Simulation summary

BaAgSF (P4/nmm) by PET-OMAD-S (machine-learned potential) => V/N 20.3 A^3/atom
zincblende ZnTe, under biaxial strain of +0.8% in the (001) plane by revPBE (remark: without LO-TO splitting) => highest Γ-point phonon frequency 159 cm⁻¹ [observed: unstrained ZnTe (F-43m): highest zone-centre phonon = 176.8 cm⁻¹ (inelastic neutron scattering at room temperature)]
phase III KNO₃ by HSE06@PBE => calculated smallest direct gap 5.173 eV
antifluorite Li₂Se, 1.5 GPa by r²SCAN+D4 => V/N 17.0 A^3/atom [observed: Li2Se (Fm-3m) at ambient pressure: volume = 18.05 Å³/atom (diffraction)]
cubic BAs (F-43m), +3% biaxial strain in the (001) plane, other dimensions held by PBE => calculated smallest direct gap 2.895 eV [observed: unstrained BAs (F-43m): smallest direct gap = 4.12 eV (298 K, ellipsometry)]
CaGa (Cmcm) by PBEsol (remark: doubtful) => c-axis lattice parameter 4.379 Å, mean Ga-site bond distance (CN = 2) 2.681 Å [observed: a = 4.193, b = 11.447, c = 4.385 Å (diffraction, on the paper's own axes)]
Cd₂HgS₃ (Imm2) by PBE => V/N 26.3 A^3/atom
GaBAsSb (R3m) by PBE (remark: doubtful) => electron band mass 0.32 m_0